Task: estimate the vdW-DF-cx result for SnGe6Pb in P3m1 (biaxially strained by +2.25% in the (0001) plane, cell otherwise fixed).
Answer: density of states within about 0.2 eV of the Fermi level 0.086 states/eV per atom

Task: estimate the r²SCAN+rVV10 result for InAlO3 in R3m (under biaxial strain of -2.25% in the (10-10) plane).
Answer: computed band gap 2.70 eV

Task: estimate the PBE result for lanthanum orthoniobate (LaNbO4) in P-4m2 (remark: doubtful).
Answer: mean electron effective mass 0.69 electron masses

Q: What does PBE+D3(BJ) give for BiSb3Te6 in R3m (uniaxial strain ∥ [1-100]: +1%)?
A: The lattice constant a is 4.330 Å, the lattice constant c is 59.69 Å, the density is 6.932 g/cm³, the mean distance to the nearest neighbour is 3.050 Å, the shortest distance from Bi to its first shell of neighbours is 3.061 Å and the longest distance from Bi to its first shell of neighbours is 3.234 Å.

Q: What does r2SCAN give for Cu5FBr4 in I4/mmm (external pressure of 6 GPa)?
A: The density of states within about 0.2 eV of the Fermi level is 0.034 states/eV per atom.

Q: What does vdW-DF-cx give for Na5CoSO2 in P4/mmm (under biaxial strain of -0.5% in the (001) plane)?
A: The net magnetic moment is 0.22 μB per atom.

Q: What does PBEsol give for MoNbCN in Pmm2?
A: The computed band gap is 0.00 eV.

Q: What does PET-OMAD-S (machine-learned potential) give for Co2NiSi6 in I4/mmm?
A: The volume is 12.6 Å³ per atom.

Q: What does LDA give for TiMoAgCu2 in I4mm (remark: doubtful: it includes the strain energy of another functional's geometry)?
A: The formation energy is 0.16 eV per atom.

As measured, ZnSiO3 (ilmenite, R-3) has a density of 5.253 g/cm³ (X-ray density, powder X-ray diffraction).
Task: estimate the PBEsol result for ZnSiO3 in Ibam (started as C2/c).
Answer: density 3.351 g/cm³, mean distance to the nearest neighbour 1.689 Å, lattice constant a 9.351 Å, lattice constant b 10.91 Å, lattice constant c 5.497 Å and shortest distance from Zn to another atom 1.937 Å

Experiment gives unstrained Ti (P63/mmc) a band gap of 0 eV (a metal, no gap).
Q: What does PBE give for alpha-Ti in P63/mmc (+3.6% shear strain between [0001] and [1-100])?
A: The computed band gap is 0.00 eV.

Q: What does r2SCAN give for YAl3O6 in R3 (uniaxial strain ∥ [0001]: +0.8%)?
A: The energy relative to the unstrained cell is 0.496 meV/atom and the uniaxial stress, positive in tension is 2.401 GPa.

As measured, MgGeN2 (Pna21) has a band gap of 4.28 eV (film, optical transmittance).
Task: estimate the PBE result for MgGeN2 in P3m1 (at 6 GPa).
Answer: computed smallest direct gap 0.467 eV

Task: estimate the mBJ result for LaSbSc2O6 in R32.
Answer: mean electron effective mass 0.52 electron masses

Task: estimate the PBE result for Mn5Ga3Al2 in C2/m.
Answer: volume 13.3 Å³ per atom

Q: What does SevenNet-0 (machine-learned potential) give for Na3TaNb2O9 in Cm (remark: doubtful; without LO-TO splitting)?
A: The highest zone-center phonon frequency is 884 cm⁻¹.

Experimentally, Cs2SnCl6 (cubic vacancy-ordered perovskite, Fm-3m) at ambient pressure has a = 10.372 Å (powder XRD).
Task: estimate the r2SCAN result for vacancy-ordered double perovskite Cs2SnCl6 in Fm-3m (at 1 GPa).
Answer: lattice constant a 10.25 Å, density 3.686 g/cm³, mean distance to the nearest neighbour 2.710 Å, shortest distance from Sn to its first shell of neighbours 2.449 Å, longest distance from Sn to its first shell of neighbours 2.449 Å and change in volume -6.581 %

Q: What does HSE06 give for a sheet of indium trichloride (InCl3)?
A: The computed band gap is 5.49 eV.

Task: estimate the revPBE result for PbSiGe2 in Cm (remark: doubtful: it includes the strain energy of another functional's geometry).
Answer: formation energy 0.23 eV per atom

Q: What does MACE-MPA-0 (machine-learned potential) give for Hf3Zr2CN4 in Immm?
A: The bulk modulus is 278 GPa.

Q: What does RPBE give for CsScBr2Cl in P4/mmm (biaxially strained by +2.25% in the (110) plane, cell otherwise fixed)?
A: The computed band gap is 0.00 eV.

Q: What does PBE+D3(BJ) give for Bi5SbTe6 in P3m1 (under biaxial strain of -0.75% in the (0001) plane)?
A: The strain normal to the (0001) plane is 0.856 %.

Q: What does PBE+U give for EuPtCd in Pnma?
A: The volume is 24.3 Å³ per atom.

Q: What does r2SCAN give for AlInGa4As6 in Cm (under biaxial strain of +2.4% in the (001) plane)?
A: The computed band gap is 0.63 eV.